monoclinic Hg2CaO2 in C2/m, no. 12 by r2SCAN → V/N 18.8 Å^3/atom
KAlW2O8 in P-3m1 by DD-r2SCANH with spin-orbit coupling → calculated electronic band gap 8.28 eV
tetragonal MgLi2SiSe4 in I-4, no. 82, (211)-oriented surface by r2SCAN → γ_surf 0.51 J m-2
Cu3Ta2O8 in P-1, (001) surface by r2SCAN+U+rVV10 → γ_surf 1.09 J m-2
rhombohedral Ag2TeCl6 in R-3, no. 148 by r2SCAN+rVV10 → formation energy per atom -0.72 eV per atom
triclinic SnPbCa2Si2O10 in P-1, no. 2 by r2SCAN → calculated electronic band gap 2.60 eV
hexagonal IrRu in P-6m2, no. 187 by r2SCAN → formation energy per atom -0.03 eV per atom
rhombohedral Sn3Se4 in R-3m, no. 166 by r2SCAN+rVV10 → barrier height for layer gliding 1.70 meV/Å^2, sliding energy barrier (higher value if there are two interlayer gaps) 1.70 meV/Å^2
monoclinic magnesium thiogallate in C2/c, no. 15 by r2SCAN → V/N 21.1 Å^3/atom; vs lab value: volume = 20.81 Å³/atom (diffraction)
monoclinic GaRbSe3 in P2_1/c, no. 14 by r2SCAN+rVV10 → formation energy per atom -0.89 eV per atom
orthorhombic GaZn2CuTe4 in Pmn2_1, no. 31 by r2SCAN → bulk modulus 52 GPa
rhombohedral Ca2Ge3O8 in R-3c, no. 167, (02-21)-oriented surface by r2SCAN → γ_surf 1.04 J m-2
trigonal Bi2Sn4Cu5 in P-3m1, no. 164 by r2SCAN+rVV10 → magnetization M 0.00 μB per atom
orthorhombic AlCuSi2As4 in Pmn2_1, no. 31, neutral vacancy on the Cu sublattice by r2SCAN → total magnetic moment difference (cell with one vacancy minus perfect cell) 0.00 μ_B
orthorhombic Pd3Ge in Pnma, no. 62, (100)-oriented surface by r2SCAN → work function Φ 4.81 eV
tetragonal TiRa4O6 in I4/mmm, no. 139 by r2SCANh → formation energy per atom -2.92 eV per atom